Computed values

[SevenNet-0 (machine-learned potential)] monoclinic cadmium sulfite (P2₁/m) (remark: doubtful: it relaxed to a cell whose proportions differ from the given one's by over 8%): ΔHf = -1.22 eV per atom
[PBE+D3(BJ)] trigonal ReWS₃Te (P3m1): average DOS within approximately ±0.2 eV of the Fermi level = 0.444 states/eV per atom, degree of spin polarisation around EF = 4.45 %, largest atomic spin magnetic moment = 0.218 Bohr magnetons
[GGA-PBEsol] tetragonal ordered Zr₀.₅Ti₀.₅N (P4/mmm), -1% biaxial strain in the (110) plane: calculated bandgap = 0.00 eV
[r²SCAN+rVV10] rhombohedral ZrMg₂SiO₆ (R3), on the lattice of Mg2TiSiO6: calculated smallest direct gap = 5.627 eV
[GGA-PBE] hexagonal lutetium oxide, -0.8% uniaxial strain along [0001]: a = 3.572 Å, cell parameter along the c axis = 5.717 Å, ρ = 10.46 g/cm3, average nearest-neighbor distance = 2.218 Å, minimum first-shell distance around Lu = 2.145 Å, longest Lu bond length in the first coordination shell = 2.510 Å; vs measured: unstrained Lu2O3 (Ia-3): density = 9.41 g/cm³
[GGA-PBEsol] cubic Co₄MoNb (F4̄3m): average DOS within approximately ±0.2 eV of the Fermi level = 1.799 states/eV per atom
[DFT-LDA] monoclinic Ni₃PtGeSi₃ (Pm): minimum first-shell distance around Pt = 2.352 Å, longest Pt bond length in the first coordination shell = 2.785 Å
[RPBE] alpha-lithium aluminate, -0.5% uniaxial strain along [0001]: calculated smallest direct gap = 6.113 eV
[Stillinger-Weber (force field)] monoclinic ordered CdS₀.₆₂₅Se₀.₃₇₅ (Pm), +0.5% uniaxial strain along [001]: volume = 25.9 A^3/atom
[PET-OMat-S (machine-learned potential)] monoclinic CoMnSb₂As₂ (Pm): volume = 18.1 A^3/atom
[MACE-MPA-0 (machine-learned potential)] orthorhombic BST50 (Imm2), +2.4% biaxial strain in the (010) plane: volume = 13.3 A^3/atom
[PBEsol+D3] monoclinic GaIn₃TeSe₃ (Pm) (remark: doubtful: the gap is so narrow that the bands may be inverted): CBM effective mass = 0.07 m_e
[GGA-PBEsol] LuAlZrO5 (Amm2), at 6 GPa: volume = 12.6 A^3/atom
[WC] rhombohedral magnesium germanium nitride (R3̄m): ΔHf = -0.63 eV per atom
[GGA-PBE] anatase-type tin dioxide (I4₁/amd), on the lattice of ZrO2: calculated smallest direct gap = 0.889 eV; vs measured: unstrained SnO2 (P42/mnm): band gap = 3.6 eV (300 K, optical)
[PET-OMat-S+D3(BJ) (machine-learned potential)] rhombohedral Sn₂AlInO₆ (R3), -1% biaxial strain in the (0001) plane: total energy per atom referenced to zero strain = 2.283 meV per atom, half-trace of the in-plane stress tensor (compression negative) = -2.952 GPa